Calculated properties

We ran r²SCAN+rVV10 on Sc2InN3 [I4/mmm] (+1.5% biaxial strain in the (001) plane) (remark: doubtful) and found that its reciprocal of the direction-averaged inverse hole effective mass is 0.402 m0. When zinc-blende CdSe [F-43m] ((001) in-plane biaxial strain of +1%) is calculated with PBEsol, the reciprocal of the direction-averaged inverse hole effective mass is 0.121 m0, the shear modulus (VRH average) is 15.51 GPa, the isotropic Young's modulus in the Voigt–Reuss–Hill (VRH) scheme is 42.15 GPa, the E_strained − E_unstrained is 0.657 meV per atom and the ⟨σ∥⟩ (tension positive) is 0.417 GPa. In experiments on CdSe (F-43m), the Young's modulus is 53 GPa (film, on GaSb (211)B substrate, nanoindentation). In experiments on unstrained CdSe (P63mc), the hole mass is 0.6 m_e and the shear modulus is 15.29 GPa (polycrystal, 295 K, from pulse-echo speeds of sound). When rhombohedral BiCsSe2 [R-3m] is calculated with PBEsol (remark: doubtful), the reciprocal of the direction-averaged inverse hole effective mass is 0.598 m0. We ran LDA+SOC on perovskite CdCsF3 (remark: doubtful) and found that its reciprocal of the direction-averaged inverse hole effective mass is 0.974 m0. When antifluorite K2Te is calculated with PBE (remark: doubtful), the reciprocal of the direction-averaged inverse hole effective mass is 7.946 m0. When rhombohedral MgSe2Zn [R-3m] (under +3.38% shear between [11-20] and [0001]) is calculated with r2SCAN (remark: doubtful), the reciprocal of the direction-averaged inverse hole effective mass is 0.536 m0. We ran PBE+D3(BJ) on rock-salt MgS ((001) in-plane biaxial strain of +1%) (remark: doubtful) and found that its reciprocal of the direction-averaged inverse hole effective mass is 0.504 m0. When antifluorite Rb2S [Fm-3m] (+0.75% uniaxial strain along [001]) is calculated with r2SCAN (remark: doubtful), the reciprocal of the direction-averaged inverse hole effective mass is 2.816 m0.